Calculated properties

| Crystal | Space group | Case | Method | Transverse acoustic velocity v_T in polycrystalline form [km/s] | Elastic Debye temperature θ_D [K] | experimental value |
|---|---|---|---|---|---|---|
| In3MnSr | Pm-3m, #221 | - | GGA-PBEsol | 2.038 | 229.1 | - |
| BiIrZr6Sb | P-62m, #189 | - | PET-OMat-S (machine-learned potential) | 2.347 | 276.9 | - |
| CuPd3Mg4 | Cmcm, #63 | - | PET-MAD-S 1.6 (machine-learned potential) | 2.108 | 282.7 | - |
| ordered MgSnP0.5As1.5 | Cc, #9 | - | MACE-MPA-0 (machine-learned potential) | 1.854 | 205.9 | - |
| Al4In2YNd | P4/mmm, #123 | - | r²SCAN | 3.197 | 377.6 | - |
| ordered Ta0.5Nb0.5Al3 | Amm2, #38 | - | PET-OMAD-S (machine-learned potential) | 3.857 | 507.9 | - |
| WS2 | Pa-3, #205 | - | vdW-DF2 | 2.868 | 358.4 | WS2 (2M (monoclinic, 1T' layers), C2/m): Debye temperature = 206.7 K (powder, calorimetric, heat capacity) |
| Bi2Ag2CuFr3 | C2/m, #12 | - | GGA-PBEsol | 0.874 | 87.24 | - |
| AgCu | P21/m, #11 | - | r²SCAN | 1.565 | 216.9 | - |
| AlPS2Se2 | P1, #1 | - | HSE | 2.240 | 251.7 | - |
| CdMg2CaTe3Se | Cmcm, #63 | - | PET-OMat-S (machine-learned potential) | 2.248 | 246.4 | - |
| MgSrBa2S4 | P2/m, #10 | - | GGA-PBEsol | 2.601 | 288.7 | - |
| Zn2CoFeHf8 | I4/mmm, #139 | - | r²SCAN | 2.259 | 282.9 | - |
| Ni12MnFe3 | P4/mmm, #123 | - | GGA-PBEsol | 3.500 | 527.8 | - |
| Hg2MgS3 | Cm, #8 | ordered variant in Cm | SevenNet-l3i5 (machine-learned potential) | 1.626 | 184.4 | - |
| GaAlSc6O | P42/mmc, #131 | - | SevenNet-0 (machine-learned potential) | 2.902 | 368.0 | - |
| Pd9FeTi2 | P4/mmm, #123 | - | r²SCAN | 2.844 | 386.8 | - |
| ordered Cd0.5Hg0.25Zn0.25Se | Ima2, #46 | - | PET-OMat-S (machine-learned potential) | 1.699 | 185.8 | - |
| Cu3Co2Mo3 | R32, #155 | cell parameters taken from Mo3Rh2Cu3 | r²SCAN | 2.398 | 333.6 | - |
| YGeTaO6 | P-31m, #162 | - | SevenNet-l3i5 (machine-learned potential) | 3.106 | 443.5 | - |
| NiRu2Ti | P4/mmm, #123 | cell parameters taken from WRu2Ni | GGA-PBEsol | 3.241 | 457.1 | - |
| Rb3NaAu2Sb2 | Pm | - | GGA-PBEsol | 1.072 | 111.0 | - |
| ScYLi2Te4 | Imma, #74 | - | SevenNet-l3i5 (machine-learned potential) | 1.757 | 194.0 | - |
| InAuSr2 | Amm2, #38 | - | HSE | 1.446 | 149.7 | - |